Ag1 Pt2 Zn1 in Pmmm, -1% biaxial strain in the (100) plane by r2SCAN -> mean atomic volume 15 Å^3/atom
Au3Ag2Cu2Al2 in P3m1, at 3 GPa by PET-OMat-S (machine-learned potential) -> mean atomic volume 16 Å^3/atom
3C-silicon carbide in F-43m, +1.5% uniaxial strain along [110] by GFN1-xTB (tight binding) -> mean atomic volume 11 Å^3/atom [experiment: unstrained SiC (F-43m): volume = 10.35 Å³/atom (diffraction)]
Cd4 Hg1 S6 Zn1 in Cm by SevenNet-0 (machine-learned potential) -> mean atomic volume 25 Å^3/atom
2H-Si0.5Ge0.5 by GFN1-xTB (tight binding) -> mean atomic volume 23 Å^3/atom
ordered Ga0.5Al0.5P in P3m1, -1.2% biaxial strain in the (11-20) plane by SevenNet-l3i5 (machine-learned potential) -> mean atomic volume 21 Å^3/atom
Al1 Cu3 In2 O6 in P-3m1, +1% biaxial strain in the (10-10) plane by SevenNet-l3i5 (machine-learned potential) -> mean atomic volume 13 Å^3/atom
Mg1 Pb1 S1 Se1 in Pm, at 1 GPa by rev-vdW-DF2 -> mean atomic volume 24 Å^3/atom
magnesium oxide in Fm-3m by PBE -> mean atomic volume 10 Å^3/atom [experiment: volume = 9.34 Å³/atom (diffraction)]
Cu3Au-type TaIr3, +0.75% biaxial strain in the (001) plane by CHGNet 0.3.0 (machine-learned potential) -> mean atomic volume 15 Å^3/atom [experiment: unstrained TaIr3 (Pm-3m): volume = 14.67 Å³/atom (diffraction)]
silver aluminate in Pna2_1 by MACE-MPA-0 (machine-learned potential) -> mean atomic volume 13 Å^3/atom [experiment: volume = 12.73 Å³/atom (diffraction)]
Ga1 In1 Te3 in P6_3/mmc by PBEsol -> mean atomic volume 31 Å^3/atom
Cr1 O6 Se1 Y1 in P-31c by PBE+U -> mean atomic volume 12 Å^3/atom
Cd1 Hg1 S1 Te1 in R3m, -0.75% biaxial strain in the (10-10) plane by LDA -> mean atomic volume 29 Å^3/atom
MnFe5 in P-3m1 by PBEsol -> mean atomic volume 11 Å^3/atom
Ba2 O6 Pb1 Sn1 in P4/mmm by MACE-MPA-0 (machine-learned potential) -> mean atomic volume 16 Å^3/atom
anatase-type tin dioxide by PBE -> mean atomic volume 14 Å^3/atom [experiment: SnO2 (P42/mnm): volume = 11.91 Å³/atom (diffraction)]
Cd3 Hg3 Se1 Te5 in Cm by Stillinger-Weber (force field) -> mean atomic volume 33 Å^3/atom
TiMn2 Laves phase by r2SCAN -> mean atomic volume 12 Å^3/atom [experiment: volume = 13.38 Å³/atom (diffraction)]
Ni1 Pt1 Si2 in Pmn2_1 by PBE -> mean atomic volume 14 Å^3/atom
fluorite hafnium dihydride in Fm-3m by PET-OMat-S (machine-learned potential) -> mean atomic volume 9 Å^3/atom [experiment: HfH2 (I4/mmm): volume = 8.79 Å³/atom (diffraction)]
ordered Ga0.75Al0.25N in P3m1, -1.6% uniaxial strain along [0001] by GFN1-xTB (tight binding) -> mean atomic volume 13 Å^3/atom
Bi1 Li6 O6 Rb1 in R-3m by PBE -> mean atomic volume 11 Å^3/atom
TaW4CN4 in P-6m2 by PBE -> mean atomic volume 11 Å^3/atom
Hf1 O8 Ti1 Zr2 in I-4, +3% biaxial strain in the (001) plane by r2SCAN -> mean atomic volume 11 Å^3/atom
Nb2 S7 Se1 W2 in P3m1, +3% uniaxial strain along [1-100] by PBE+D3(BJ) -> mean atomic volume 19 Å^3/atom
MgCdB4C4 in P2/m by SevenNet-0 (machine-learned potential) -> mean atomic volume 10 Å^3/atom
Bi1 Hg1 O2 in R-3m by PBE+D3(BJ) -> mean atomic volume 20 Å^3/atom
SnSi5Ge5C in Pm by r2SCAN -> mean atomic volume 20 Å^3/atom
A-type lanthanum oxide by PBE+D3(BJ) -> mean atomic volume 16 Å^3/atom [experiment: La2O3 (Ia-3): volume = 18.62 Å³/atom (diffraction)]
Cd1 Pb1 S1 Se1 in Pmm2 by PET-OMat-S (machine-learned potential) -> mean atomic volume 28 Å^3/atom
Co2 Ni1 Ru1 Si8 in Cm, +1% uniaxial strain along [001] by PET-OMat-S (machine-learned potential) -> mean atomic volume 13 Å^3/atom